Computed values

PBE run on marcasite FeTe2 (Pnnm), (010) surface, 18.8 Å film (remark: doubtful) finished: E_surf = 0.83 J/m²
MACE-MPA-0 (machine-learned potential) run on AlB2-type YB2 (P6/mmm), Cl substituting for B, under -1% of biaxial strain in the (0001) plane, 1 in 16 finished: substitution energy E_sub = 2.33 eV
PBEsol run on ZrSi3O8 (P3), neutral Si vacancy (site 3 of 3), 36-atom cell finished: calculated largest spacing between adjacent energy levels near the Fermi level = 3.252 eV, calculated energy gap between occupied and unoccupied states = 0.086 eV
LDA run on TiVO₄(100) (Cmmm), film thickness 12.8 Å finished: near-Fermi-level density of states (DOS, window half-width ≈ 0.2 eV) = 0.349 states/eV per atom
PBE run on zirconium trialuminide, (100) surface slab, about 8 Å thick, with cobalt in place of the outermost aluminum finished: near-Fermi-level density of states (DOS, window half-width ≈ 0.2 eV) = 1.037 states/eV per atom, spin polarisation in the vicinity of the Fermi level = -4.08 %, largest atomic spin magnetic moment = 0.925 Bohr magnetons
SCAN run on NbWTi₂O₈ (Cmmm), neutral O vacancy defect (next to 2 Ti and 1 W), 24-atom simulation cell, with respect to the elemental phases (remark: doubtful: it includes the strain energy of another functional's geometry) finished: formation energy E_f = 6.11 eV
PBE0@PBE run on Rb₂Mg₂Br₃I₃ (P6̄m2) finished: calculated band gap = 5.09 eV
r²SCAN+rVV10 run on ScGeSbTe4 (R3m), Mg substituting for Sb, 1 in 4 finished: near-Fermi-level density of states (DOS, window half-width ≈ 0.4 eV) = 0.112 states/eV per atom
LDA run on Ga3BP3Sb (P3m1), neutral B vacancy, 32-atom cell finished: near-Fermi-level density of states (DOS, window half-width ≈ 0.4 eV) = 0.164 states/eV per atom
PBEsol run on FePt (R-3m), (11-20) surface, 6.7 Å film finished: E_surf = 2.34 J/m²
HSE06@PBE run on B3 magnesium oxide(110), film thickness 9.8 Å finished: calculated lowest direct bandgap = 4.618 eV [experimental value: bulk MgO (Fm-3m): band gap 7.8 eV]
MACE-MPA-0+D3(BJ) (machine-learned potential) run on YInGa₄Al₂N₈ (Cm) finished: formation enthalpy = -0.82 eV atom⁻¹
PBEsol run on Ba₂PdO₃, (100) surface slab, roughly 10 angstroms thick finished: near-Fermi-level density of states (DOS, window half-width ≈ 0.2 eV) = 0.299 states/eV per atom
PBEsol+D3(BJ) run on alpha-Si3N4 (P31c) (remark: doubtful: it includes the strain energy of another functional's geometry) finished: formation enthalpy = -1.25 eV atom⁻¹ [experimental value: formation enthalpy -828.7 kJ/mol (powder, 298.15 K, fluorine combustion calorimetry)]
PBEsol run on Be₂ZnCd₃Te₆ (P1) finished: m_e* = 0.11 m_e
r²SCAN run on InGaNSb(112̄0) (R3m), film thickness 3.9 Å finished: calculated band gap = 1.75 eV
r²SCAN run on Ti₃CN₂ (P3̄m1) finished: V/N = 9.7 A^3/atom
SevenNet-l3i5 (machine-learned potential) run on InGaSb₂ (P3m1) finished: V/N = 33.2 A^3/atom
PBEsol run on NaNbSe₂(112̄0) (P6₃/mmc), film thickness 7.0 Å finished: E_surf = 1.09 J/m²
r²SCAN+D3(BJ)-ATM run on ZrTaNb₂N₄(112̄0) (P3m1), film thickness 6.0 Å finished: near-Fermi-level density of states (DOS, window half-width ≈ 0.2 eV) = 0.559 states/eV per atom
PBEsol run on zinc-blende cadmium selenide(110) (F4̄3m), film thickness 8.6 Å finished: E_surf = 0.34 J/m²
PBE run on L12 Fe₃Pt(111) (Pm3̄m), film thickness 6.4 Å (remark: doubtful: it includes the strain energy of another functional's geometry) finished: E_surf = 1.85 J/m²
PBEsol run on Cd₃HgS₄ (P3m1), neutral Cd vacancy defect (site 2 of 3), 32-atom supercell (remark: doubtful: the moment doesn't fit the electron count, so bands are partly filled on this k-mesh) finished: total spin moment m_s of the cell = 0.653 Bohr magnetons, largest atomic spin magnetic moment = 0.092 Bohr magnetons
r²SCAN run on Nb₂W₂Se₅Te₃ (P3m1) finished: near-Fermi-level density of states (DOS, window half-width ≈ 0.4 eV) = 0.408 states/eV per atom